{"compound": "Hf5N6H2", "space_group": "P-3m1", "method": "r²SCAN", "calculated E_g [eV]": 0.00}
{"compound": "CaSi₂Se₅", "space_group": "Cmce", "method": "r²SCAN", "calculated E_g [eV]": 2.22}
{"compound": "HgBeF₄", "space_group": "Cmcm", "method": "r²SCAN", "calculated E_g [eV]": 2.96}
{"compound": "Sr₄Ti₃Nb₂O₁₅", "space_group": "R3̄m", "method": "HSE06", "calculated E_g [eV]": 3.12}
{"compound": "Ag₈MnGa₇O₈S₈", "space_group": "P1", "method": "r²SCANh", "calculated E_g [eV]": 0.79}
{"compound": "clinopyroxene MgGeO3", "space_group": "C2/c", "method": "HSE06", "calculated E_g [eV]": 4.64, "expt.": "MgGeO3 (Pbca): optical gap 5.68 eV (polycrystal, 295 K, diffuse reflectance)"}
{"compound": "Y₂GeWO₈", "space_group": "I4̄m2", "method": "HSE06", "calculated E_g [eV]": 4.29}
{"compound": "tetragonal BiOCl", "space_group": "P4/nmm", "method": "HSE06", "calculated E_g [eV]": 3.57, "expt.": "band gap 3.3 eV (matlockite, indirect, approximate)"}
{"compound": "LiY₇Cu₁₆O₃₂", "space_group": "P1", "method": "HSE06", "calculated E_g [eV]": 1.65}
{"compound": "CO₂", "space_group": "Cmce", "method": "HSE06", "calculated E_g [eV]": 8.44}
{"compound": "Na₁₉Ag₄CuGe₈Se₂₈", "space_group": "P1", "method": "HSEsol", "calculated E_g [eV]": 2.08}
{"compound": "Zn₃CoMn₃O₇", "space_group": "P6₃", "method": "r²SCAN", "calculated E_g [eV]": 0.19}
{"compound": "KNbN₂", "space_group": "P4₁2₁2", "method": "r²SCAN", "calculated E_g [eV]": 2.09}
{"compound": "GeMo₂Te₄Cl₂", "space_group": "P3̄m1", "method": "HSE06", "calculated E_g [eV]": 1.23}
{"compound": "ZnAl₂GeN₄", "space_group": "I4̄", "method": "HSE06", "calculated E_g [eV]": 4.10}
{"compound": "CsVO₂Cl₂", "space_group": "Pnma", "method": "G0W0 with spin-orbit coupling", "calculated E_g [eV]": 5.95}
{"compound": "ordered Ga₀.₃₇₅Al₀.₆₂₅Sb", "space_group": "P4̄", "method": "HSE06", "calculated E_g [eV]": 1.43}
{"compound": "Li₁₅Mg₃N₇", "space_group": "P3m1", "system": "start: r²SCAN", "method": "GW (G0W0@r²SCAN)", "calculated E_g [eV]": 3.18}
{"compound": "2H-MoTe₂", "method": "r²SCANh", "calculated E_g [eV]": 1.45, "expt.": "band gap 1.0 eV (indirect, bulk)"}
{"compound": "Sr₂₄MoSi₇O₈", "space_group": "Pm", "method": "r²SCANh", "calculated E_g [eV]": 0.92}
{"compound": "InTa8B2Te8", "space_group": "Cm", "method": "r²SCAN", "calculated E_g [eV]": 0.00}
{"compound": "Cd5(SH)S4Cl", "space_group": "Pm", "method": "HSE06+D3", "calculated E_g [eV]": 2.47}
{"compound": "InGaAl2Te6", "space_group": "P1", "method": "HSE06", "calculated E_g [eV]": 1.54}
{"compound": "KGd₂ONI₂", "space_group": "Cmme", "method": "r²SCAN+rVV10", "calculated E_g [eV]": 2.03}